Computed values

At the rSCAN level, a neutral As-on-Al antisite (site 2 of 2) in GaAl2As3 [P3m1] (24-atom cell) shows a theoretical gap between filled and empty levels of 0.065 eV.
According to SevenNet-l3i5 (machine-learned potential), Mn3Ge [P63/mmc] has a volume of 12.1 Å³/atom.
At the PBE level, orthorhombic dinickel germanide (001) (3.6 Å film) shows a surface energy of 1.46 J/m2.
At the mBJ level, TlInS<sub>2</sub> (thallium indium sulfide) [I222] shows a theoretical band gap of 0.99 eV. Experimentally, TlInS2 (layered, C2/c) has a band gap of 2.28 eV (fundamental absorption edge).
At the r2SCAN level, SrAgAs (11-20) [P6<sub>3</sub>/mmc] (6.7 Å film) shows an electron affinity of 3.89 eV.
According to PBE, a Va<sub>Al</sub><sup>0</sup> center (next to 3 As and 1 P) in ordered AlP<sub>0.5</sub>As<sub>0.5</sub> [P3m1] (36-atom cell, from the pure elements) has a defect formation energy of 4.02 eV.
According to PBE, ordered Si<sub>1.5</sub>Ge<sub>0.5</sub>C (100) [I-4m2] (4.9 Å film) has a mean distance to the nearest neighbour of 1.961 Å, a distance between the film's outermost nuclei of 4.674 Å and a shortest distance between two atoms of 1.833 Å.
According to PBE, a thin film exposing the (001) face of Ag (elemental silver) (about 10 Å thick, with Au for the outermost Ag) has a density of states within about 0.2 eV of the Fermi level of 0.283 states/eV per atom.
According to PBEsol, Cd<sub>2</sub>Zn<sub>6</sub>S<sub>7</sub>Se [P3m1] has a lattice constant a of 3.883 Å and a lattice constant c of 25.65 Å.
According to r2SCAN, a Bi<sub>Te</sub> center (site 1 of 4) in ordered CdS<sub>0.2</sub>Te<sub>0.8</sub> [Cm] (1 in 12) (remark: doubtful: the moment doesn't fit the electron count, so bands are partly filled on this k-mesh) has a theoretical widest gap near the Fermi level of 0.209 eV and a theoretical gap between filled and empty levels of 0.000 eV.
According to rev-vdW-DF2, monoclinic ordered GeS0.25Se0.25Te0.5 [P21/m] has a mean electron mass of 0.18 m_e.
According to PBEsol, the (100) surface of LaSn2 [Cmmm] (6.8 Å film) has a surface energy of 0.99 J/m2.
According to PBE, the (100) surface of IrNiSi2 [Pmn21] (3.5 Å film) has a theoretical band gap of 0.00 eV.
According to PBEsol, ordered GeS<sub>0.4</sub>Te<sub>0.6</sub> (010) [Cm] (4.0 Å film) has an ionization energy of 5.00 eV.
At the GFN1-xTB (tight binding) level, NbMo<sub>3</sub>S<sub>8</sub> [Imm2] shows a density of states within about 0.4 eV of the Fermi level of 0.329 states/eV per atom.
According to HSE06@PBE, ZnLa<sub>2</sub>P<sub>2</sub>Te [P-6m2] has a theoretical smallest direct gap of 2.425 eV.